Computed values

Crystal	Space group	Case	Theory	Remark	Result	experimental value
intermetallic TaMoPt4	Pmmm	-	DFT-PBEsol	-	Debye temperature from elastic constants 363.5 K	-
intermetallic Ti3Ru	Cmcm	-	BEEF-vdW	-	electronic density of states near the Fermi level (within about 0.2 eV) 1.057 states/eV per atom; energy difference ΔE with respect to the Immm phase 35.58 meV per atom	-
MgCo2B2	I4/mmm	-	DFT-HSE06	-	theoretical band gap E_g 0.00 eV	-
hydrogen (H)	I4/mmm	-	rVV10	-	theoretical minimum vertical band gap 9.169 eV	H2 (solid, P63/mmc): band gap = 15.0 eV (solid molecular hydrogen)
LaLu3N2Se2F2	Cm	-	DFT-PBEsol	-	lowest optical-branch frequency at the BZ center (negative for an imaginary mode) 64.12 cm-1; mean high-frequency relative permittivity 6.301; mean long-wavelength refractive index 2.510	-
ZrAuIn	P63mc	-	rev-vdW-DF2	doubtful: it includes the strain energy of another functional's geometry	formation energy per atom -0.45 eV per atom	-
quaternary Heusler SnNiCoMn	F-43m	+1% equibiaxial strain in (001), other strain components zero	MACE-MPA-0 (machine-learned potential)	without LO-TO splitting	highest phonon wavenumber at q = 0 (without LO–TO splitting) 195 cm-1	-
intermetallic LaGa3Al2	P-3m1	-	DFT-r2SCAN	-	ρ_ph(300 K) in the ab plane 13.37 uOhm cm; ρ_c (phonon-limited, 300 K) 46.40 uOhm cm; electron-phonon mass enhancement parameter λ 0.418; average distance an electron travels between collisions at room temperature 10.38 nm	-
Ta3NbCo4Ge4	P-43m	-	OFR2	-	formation energy per atom -0.55 eV per atom	-
CaCl4 (calcium chloride)	P-1	-	DFT-r2SCAN	without LO-TO splitting	highest phonon wavenumber at q = 0 (without LO–TO splitting) 385 cm-1	-
Cu2MgGeTe3Se	Cm	-	DFT-PBEsol	-	VRH shear modulus G 20.33 GPa; E_VRH 54.20 GPa; maximum phonon frequency at Γ (simulation cell) 270.9 cm-1; mixing enthalpy with respect to I-42m MgCu2GeSe4 and I-42m MgCu2GeTe4 7.277 meV per atom; Poisson's ratio (Voigt–Reuss–Hill average) 0.333; polycrystalline longitudinal sound velocity 3.879 km s⁻¹	-
Al8P7As	P3m1	fixed Ga8P7As cell	DFT (LDA)	-	theoretical minimum vertical band gap 1.991 eV	-
W3N2 (tungsten nitride)	R-3c	-	DFT-HSE06	-	theoretical band gap E_g 0.00 eV	-
AlInBeTe2Se2	C2	-	MACE-MPA-0 (machine-learned potential)	-	average volume per atom 28.2 Å^3/atom	-
GaAl2N3	Imm2	-	DFT-PBEsol	-	average volume per atom 10.8 Å^3/atom	-
Sr2SeTe	R-3m	-	DD-RSH-CAM	-	theoretical minimum vertical band gap 3.616 eV	-
aluminum monotelluride (AlTe)	R-3m	-	PBEsol on HSE06 bands + spin-orbit coupling	-	300 K electron mobility averaged over x, y and z 97.22 cm²/Vs; μ_e,ab (300 K) 79.08 cm²/Vs; c-axis electron mobility μ_n (300 K) 133.5 cm²/Vs; 300 K hole mobility μ_p, avg. over crystal directions 198.3 cm²/Vs; basal-plane hole mobility at room temperature 90.56 cm²/Vs; μ_h (∥ c, 300 K) 413.9 cm²/Vs	-
ScYAl2N4 (scandium yttrium aluminum nitride)	P2/m	-	MACE-MPA-0+D3(BJ) (machine-learned potential)	-	B_0 222 GPa	-
magnesium indium oxide (MgIn2O4)	R3m	-	DFT-r2SCAN	-	lowest optical-branch frequency at the BZ center (negative for an imaginary mode) 96.04 cm-1; isotropic average of the lattice thermal conductivity tensor at room temperature 16.32 W/m-K; phonon thermal conductivity κ_ph in the plane normal to c at room temperature 17.20 W/m-K; c-axis component of the lattice thermal conductivity tensor at room temperature 14.54 W/m-K; average lattice thermal conductivity of the isotopically pure crystal at room temperature 16.36 W/m-K	-
Cs2Ca2AsBi	P4mm	-	DFT-PBEsol	doubtful	static relative permittivity 12.5	-
NaTaF6	Fm-3m	-	PET-MAD-S 1.6 (machine-learned potential)	-	B_0 26 GPa	bulk modulus = 14.47 GPa (high-pressure powder diffraction)
WTaS3Se	P3m1	-	r2SCAN+D3(BJ)	without LO-TO splitting	highest phonon wavenumber at q = 0 (without LO–TO splitting) 421 cm-1	-
intermetallic BaLaCu4	P6/mmm	-	rev-vdW-DF2	-	formation energy per atom -0.16 eV per atom	-
Sr2YAgSe4	P2/m	-	DFT-HSE06	-	maximum phonon frequency at Γ (simulation cell) 194.4 cm-1	-
CaIrNiSi2 (calcium iridium nickel silicide)	I-4m2	-	DFT-r2SCAN	-	formation energy per atom -0.81 eV per atom	-
InAlS2 (indium aluminum sulfide)	Cc	-	PET-OMAD-S (machine-learned potential)	-	VRH shear modulus G 19.55 GPa; E_VRH 49.25 GPa; Poisson's ratio (Voigt–Reuss–Hill average) 0.259; polycrystalline longitudinal sound velocity 4.039 km s⁻¹; transverse elastic wave velocity in the polycrystal 2.302 km s⁻¹; Debye temperature from elastic constants 267.2 K	-
intermetallic TiNbNi	I4mm	-	SevenNet-0 (machine-learned potential)	-	lowest optical-branch frequency at the BZ center (negative for an imaginary mode) 107.9 cm-1	-
SrTeF6	Fm-3m	on the lattice of CaTeF6	HSE06+BSE	-	E_b^exc of the direct-exciton ground state 1.597 eV; lowest optically allowed excitonic transition energy 4.058 eV; BSE refractive index at 589 nm 1.611	-
AgCuSn	Amm2	-	HISS	-	theoretical band gap E_g 0.00 eV	-
Hf2NbAlC4 (hafnium niobium aluminum carbide)	Pmmm	-	DFT-PBEsol	-	formation energy per atom -0.52 eV per atom	-
Sn5Ge2Si3	R3m	-	DFT (LDA)	-	electronic density of states near the Fermi level (within about 0.2 eV) 0.184 states/eV per atom	-
Mg3NiO4 (magnesium nickel oxide)	Pm-3m	+3% axial strain in the [110] direction	rigid-ion Morse (force field)	-	maximum phonon frequency at Γ (simulation cell) 689.5 cm-1; E(ε) − E(0) 6.516 meV per atom; uniaxial stress σ (positive in tension) 7.216 GPa	-